According to DFT-PBEsol, cubic zinc-blende AlN with 16.7% of the cations substituted by B and 16.7% by Lu (σ = 0, single SQS configuration, Al32B8Lu8N48) (remark: not checked against measurements) has a lattice constant a of 4.396 Å.

According to DFT-PBEsol, Li+Hf co-substituted rocksalt AlN (cation-site fractions: 8.33% Li, 16.7% Hf) (σ = 0, single SQS configuration, Al36Hf8Li4N48) (remark: not checked against measurements) has a lattice constant a of 4.173 Å.

At the DFT (LDA) level, In/Gd co-substituted AlN in the layered hexagonal phase, kept flat, with cation-site fractions of 4.17% and 4.17%, respectively (σ = 0, single SQS configuration, Al44In2Gd2N48) (remark: not checked against measurements) shows a lattice constant a of 3.324 Å and a lattice constant c of 4.207 Å.

In experiments on Ni2Si (Pnma), a = 5.007 Å (powder XRD at room temperature, on the paper's own axes). At the DFT-r2SCAN level, Ni2Si [Pnma] (axes b < a < c) shows a lattice constant a of 4.930 Å and a lattice constant c of 7.010 Å.